Calculated properties

DFT-HSE06 predicts that Hf2NbSi [P4/mmm] (same cell size and shape as Hf2NbGa) has a computed band gap of 0.00 eV.
HISS predicts that Al3Au4 [I4/mmm] (+5.4% [110]/[001] shear strain) has a computed band gap of 0.00 eV.
In experiments on unstrained CdTe (F-43m), the band gap is 1.56 eV (bulk). sX-LDA gives zincblende cadmium telluride [F-43m] (+2.25% [110]/[001] shear strain) a computed band gap of 1.12 eV.
optB86b-vdW gives MgAgSe2O6 [C2/m] (+2.4% uniaxial strain along [100]) a computed band gap of 0.00 eV.
Experimentally, unstrained InSb (zincblende, F-43m) has a band gap of 0.17 eV (300 K). HISS+SOC predicts that zincblende indium(III) antimonide [F-43m] (under uniaxial strain of +3.6% in the [110] direction) has a computed band gap of 0.28 eV.
DFT-HSE06 predicts that KBa2TaO5 [Immm] has a computed band gap of 4.77 eV.
DFT-r2SCAN gives Ge2Ni2STe3 [R3m] (same cell size and shape as Pb2Ge2STe3) a computed band gap of 0.00 eV.
DFT-HSE06 predicts that CoHfNiZr [Amm2] ((001) plane strained biaxially by -2%) has a computed band gap of 0.00 eV.
DFT-r2SCAN gives Se4V [P4/mcc] (same cell size and shape as NbSe4) a computed band gap of 0.00 eV.
HSEsol gives Ga2NSc6 [Fm-3m] a computed band gap of 0.00 eV.
HSE06+D3(BJ) gives Ga2In2SeTe5 [Cm] a computed band gap of 1.05 eV.
PBEsol+DMFT predicts that Mo5Ru3 [Cmmm] has a computed band gap of 0.00 eV.
Experiment gives unstrained BN (phase not stated) a band gap of 6.0 eV (indirect). DFT-HSE06 gives w-boron nitride [P63mc] (+2.25% [11-20]/[1-100] shear strain) a computed band gap of 6.43 eV.
B3PW91 gives Al3InSb4 [P-43m] a computed band gap of 1.89 eV.
DD-r2SCANH+SOC predicts that MgZn3S3Se [Amm2] has a computed band gap of 3.69 eV.
WC gives Ir2Nb [I4/mmm] a computed band gap of 0.00 eV.
AM05 gives AgAl3NiPt [P4mm] (same cell size and shape as PtNiCuAl3) a computed band gap of 0.00 eV.
Hartree-Fock predicts that GaAl5P5As [Cm] (at 1 GPa) has a computed band gap of 7.63 eV.
HSEsol+SOC gives N2TaTi [P321] a computed band gap of 0.00 eV.
MGGAC predicts that Li2Se4SnTh [P2/m] (-3% biaxial strain parallel to (001), zero out-of-plane strain) has a computed band gap of 0.71 eV.
PBEsol+DMFT predicts that HfV3S3Se5 [Pm] has a computed band gap of 0.00 eV.
DFT-HSE06 gives Ca2AlGaSb2O10 [C2] a computed band gap of 4.65 eV.
When ZrIrSb (F-43m) is measured, the optical gap is 1.9 eV (diffuse reflectance). HSE12 predicts that ZrIrSb [F-43m] has a computed band gap of 2.36 eV.
DFT-r2SCAN gives BeTe3Zn2 [Imm2] a computed band gap of 2.38 eV.
DFT-HSE06 predicts that AlHfIrMg [F-43m] has a computed band gap of 1.55 eV.
DFT-HSE06 predicts that InPt2Te3 [P-3m1] has a computed band gap of 0.00 eV.
DFT-PBEsol predicts that ordered GaP0.8Sb0.2 [I-4m2] has a computed band gap of 0.69 eV.
DD-PBE0 gives AsKLiRb [P21/m] a computed band gap of 1.59 eV.
Experiment gives unstrained Fe2Ge2La (I4/mmm) a band gap of 0 eV (a metal, no gap). TASK gives Fe2Ge2La [I4/mmm] (under uniaxial strain of +0.8% in the [100] direction) a computed band gap of 0.00 eV.
HSEsol predicts that MoIr4Al5 [P4/mmm] has a computed band gap of 0.00 eV.
DFT-HSE06 gives SrPbBrCl3 [Pmm2] a computed band gap of 4.04 eV.
HISS+SOC predicts that Ag5Si [P-62m] has a computed band gap of 0.00 eV.